DFT results

Ti8Fe2ZnCd (I4/mmm), -0.75% uniaxial strain along [001]
functional: r2SCAN
remark: without LO-TO splitting
ω_max(Γ): 346 cm⁻¹

SiBr3 (R-3, no. 148)
functional: HSE06+D3
remark: without LO-TO splitting
ω_max(Γ): 554 cm⁻¹

CdSnN2 (I-42d)
functional: PET-MAD-S 1.6 (machine-learned potential)
remark: without LO-TO splitting
ω_max(Γ): 660 cm⁻¹

Mg2LaNbO6 (R3, no. 146)
functional: SevenNet-0 (machine-learned potential)
remark: without LO-TO splitting
ω_max(Γ): 679 cm⁻¹

Ta7W (Cmmm, no. 65)
functional: EAM (force field)
remark: without LO-TO splitting
ω_max(Γ): 165 cm⁻¹

rock-salt CaO (Fm-3m, no. 225)
functional: PBEsol
remark: without LO-TO splitting
ω_max(Γ): 276 cm⁻¹
measured: highest zone-centre phonon = 311 cm⁻¹

hcp Ag (P63/mmc, no. 194), biaxial ε∥ = -1%, (11-20) plane
functional: PET-OMat-S (machine-learned potential)
remark: without LO-TO splitting
ω_max(Γ): 165 cm⁻¹

Mo3Ag (P2/m, no. 10)
functional: PBEsol
remark: without LO-TO splitting
ω_max(Γ): 238 cm⁻¹